We ran HSE06@PBE on hexagonal WMo<sub>3</sub>Te<sub>8</sub> [P-6m2, hexagonal] (+2% uniaxial strain along [1-100]) and found that its calculated band gap is 1.05 eV.
When B2 MgAu is calculated with PBEsol, the density is 10.60 g/cm³, the mean distance to the nearest neighbour is 2.824 Å, the lattice constant a is 3.261 Å and the mean distance from the Au site to its 8 nearest neighbours is 2.824 Å. In the lab, it shows a = 3.259 Å (CsCl type).
We ran WC on CaF2-type PtGa<sub>2</sub> and found that its volume is 17.4 Å³/atom. In experiments on PtGa2 (Fm-3m), the volume is 17.21 Å³/atom (diffraction).
We ran SevenNet-0 (machine-learned potential) on rhombohedral Zr<sub>3</sub>TiO<sub>8</sub> [R-3m, rhombohedral] and found that its formation energy is -3.19 eV/atom.
When monoclinic Ir<sub>2</sub>PtNiSi<sub>4</sub> [Pm, monoclinic] is calculated with AM05, the volume is 13.7 Å³/atom.
When GeSnSeTe [P-6m2] is calculated with rev-vdW-DF2, the density of states within about 0.2 eV of the Fermi level is 0.072 states/eV per atom.
We ran rev-vdW-DF2 on 2H-niobium(IV) sulfide (at 8 GPa) (remark: without LO-TO splitting) and found that its highest zone-center phonon frequency is 418 cm-1. When NbS2 (3-layer polytype, R3m) at ambient pressure is measured, the highest zone-centre phonon is 450 cm⁻¹ (Raman spectroscopy).
When hexagonal TiOs<sub>2</sub> [P6<sub>3</sub>/mmc, hexagonal] (on the lattice of ZrOs2) is calculated with r²SCAN, the density of states within about 0.4 eV of the Fermi level is 1.055 states/eV per atom.
When AgInCl4 [#12] is calculated with PBE+D3(BJ), the density is 4.020 g/cm³, the mean distance to the nearest neighbour is 2.563 Å, the lattice constant a is 11.84 Å, the lattice constant b is 3.819 Å and the lattice constant c is 6.815 Å.
We ran RPBE on monoclinic Pb<sub>2</sub>Se<sub>2</sub>VO<sub>8</sub>Cl [P2<sub>1</sub>, monoclinic] (+2.25% shear strain between [010] and [100]) and found that its calculated band gap is 1.45 eV. As measured, unstrained Pb2Se2VO8Cl (monoclinic) has a band gap of 2.41 eV.
When monoclinic BiTaS<sub>4</sub> [P2/m, monoclinic] is calculated with PBE+D3(BJ), the volume is 22.6 Å³/atom.
We ran PBE+U on monoclinic Bi<sub>3</sub>Fe<sub>2</sub>CoO<sub>9</sub> [C2/m, monoclinic] and found that its largest spin moment on one atom is 4.210 μB.
When rhombohedral Co<sub>2</sub>PtCu<sub>4</sub> [R3m, rhombohedral] (-3.6% biaxial strain in the (0001) plane) is calculated with PBE, the net magnetic moment is 0.46 μB/atom.
When orthorhombic Ge<sub>3</sub>Si<sub>3</sub>N<sub>8</sub> [Imm2, orthorhombic] (+1.5% biaxial strain in the (100) plane) is calculated with PBE, the volume is 9.5 Å³/atom.
When tetragonal NaAlGe [P4/nmm, tetragonal] is calculated with SevenNet-l3i5 (machine-learned potential), the volume is 21.6 Å³/atom. In experiments on it, the volume is 21.46 Å³/atom (diffraction).
When triclinic MnAlO<sub>3</sub> [P-1, triclinic] (-2.4% biaxial strain in the (001) plane) is calculated with PBE, the volume is 9.3 Å³/atom.